Simulation summary

Within DFT-r2SCAN, orthorhombic Rb3NbSe2Te2 in #42 is found to have an incompressibility of 13 GPa.
Within PET-OMat-S (machine-learned potential), Hf4Fe4Ir2Rh2Al3In in Fmm2 is found to have an incompressibility of 183 GPa.
orthorhombic Rb2GeClBr3 in #71 was studied in vdW-DF2, where its incompressibility equals 18 GPa.
tetragonal SiS2 was studied in DFT-r2SCAN, where its incompressibility equals 30 GPa.
Within DFT-HSE06, Ti2WNi in Cmmm (remark: doubtful: the cells may be in different spin or electronic states, so their differences needn't come from the stated change) is found to have an incompressibility of 182 GPa.
monoclinic Au5Cu4Ga2 in #12 was studied in PET-OMat-S (machine-learned potential), where its incompressibility equals 120 GPa.
La2Y2PtCu3 in Pmm2 was studied in DFT-PBEsol, where its incompressibility equals 71 GPa.
hexagonal CaAu2Al in #194 was studied in DFT-PBEsol, where its incompressibility equals 69 GPa.
Sc8BiSbTe6 in Fmm2 was studied in PET-OMat-S (machine-learned potential), where its incompressibility equals 62 GPa.
orthorhombic Y6Rh4Zn3Au3 in #38 was studied in PET-OMAD-S (machine-learned potential), where its incompressibility equals 97 GPa.
Within DFT-PBEsol, CdIn2SnAs4 in I-42m is found to have an incompressibility of 55 GPa.
Within DFT-PBEsol, orthorhombic FeCoNi in #62 is found to have an incompressibility of 219 GPa. As measured, FeCoNi (alloy, Fm-3m) has a bulk modulus of 177 GPa (from single-crystal sound velocities).
tetragonal HgZn2SSe2 in #119 was studied in AM05, where its incompressibility equals 60 GPa.
Within PET-MAD-S 1.6 (machine-learned potential), rhombohedral Ti2Mo5 in #166 is found to have an incompressibility of 174 GPa.
Within MACE-MPA-0 (machine-learned potential), Na2FeBr4 in Cmmm is found to have an incompressibility of 18 GPa.
o-MAX TiMo2AlC2 was studied in DFT-PBEsol, where its incompressibility equals 235 GPa.